First-principles data

We ran r2SCAN+D4 on triclinic C12H10CuN12 [P-1] and found that its m_h* (harmonic average over directions) is 3.404 mₑ and its highest spin moment of any atom is 0.679 Bohr magnetons. When orpiment (As2S3) [P21/c] is calculated with LDA, the CBM effective mass is 0.94 mₑ. When triclinic C20H18N4 [P-1] is calculated with BEEF-vdW, the volume is 10.4 A^3/atom. Experimentally, it has a volume of 9.66 Å³/atom (110 K, diffraction). We ran vdW-DF-cx on tetragonal IrTiY2Si2 [P-4m2] and found that its mean density of states in a window of roughly ±0.2 eV centred on E_F is 0.906 states/eV per atom, its spin polarisation of the electronic states near the Fermi level is -1.23 % and its highest spin moment of any atom is 0.289 Bohr magnetons.